DFT results

MoO<sub>2</sub>(HPO<sub>4</sub>)·H<sub>2</sub>O (P2<sub>1</sub>/m)
functional: r2SCAN+rVV10
volume: 11.5 Å³ per atom
lab value: volume = 11.65 Å³/atom (diffraction)

AsTe (P-3m1)
functional: r2SCAN+rVV10
volume: 26.7 Å³ per atom

elpasolite cesium sodium lanthanum bromide (Fm-3m)
functional: r2SCAN+rVV10
volume: 37.7 Å³ per atom

MgBeSi<sub>2</sub>P<sub>4</sub> (I-4)
functional: r²SCAN
volume: 18.8 Å³ per atom

AgRu(PO4)2 (C2/m)
functional: r²SCAN
volume: 12.5 Å³ per atom

ThPt<sub>2</sub>B<sub>2</sub>C (I4/mmm)
functional: r²SCAN
volume: 13.3 Å³ per atom

TbFe3(BO3)4 (R32)
functional: r2SCAN+U
volume: 10.0 Å³ per atom

AuRhS<sub>2</sub> (R-3m)
functional: r²SCAN
volume: 19.0 Å³ per atom

BaAg<sub>2</sub>SnSe<sub>2</sub>S<sub>2</sub> (C2)
functional: r2SCAN+rVV10
volume: 26.2 Å³ per atom

Sr<sub>3</sub>MnTiO<sub>7</sub> (I4mm)
functional: r2SCAN+U
volume: 12.5 Å³ per atom

LiBeBO<sub>3</sub> (P-1)
functional: r²SCAN
volume: 8.4 Å³ per atom
lab value: volume = 8.54 Å³/atom (293 K, diffraction)

Bi2Zr2O7 (P21)
functional: r²SCAN
volume: 14.4 Å³ per atom